Simulation summary

r²SCAN+D3(BJ) gives triclinic TaMo4Se10 (tantalum molybdenum selenide) in #1 a cell volume per atom of 20.6 A^3/atom. r²SCAN gives monoclinic V4CoSe8 (vanadium cobalt selenide) in #12 a cell volume per atom of 19.4 A^3/atom. PET-OMat-S (machine-learned potential) predicts that hexagonal SrHOF in #186 has a cell volume per atom of 14.2 A^3/atom. r²SCAN+rVV10 predicts that orthorhombic carbon diselenide in #64 has a cell volume per atom of 28.3 A^3/atom. GGA-PBEsol gives orthorhombic intermetallic Ba2RhPdSn4 in #38 (pressurized to 3 GPa) a cell volume per atom of 25.0 A^3/atom. PET-OMat-S (machine-learned potential) gives Cd3AsCl3 in Pm a cell volume per atom of 33.7 A^3/atom. Experiment gives Cd3AsCl3 (Pnma) a volume of 26.93 Å³/atom (diffraction). MACE-MPA-0 (machine-learned potential) predicts that tetragonal Sc4AsTe4 in #87 has a cell volume per atom of 27.2 A^3/atom. MACE-MPA-0 (machine-learned potential) gives monoclinic CuAs3O8 in #12 a cell volume per atom of 13.8 A^3/atom.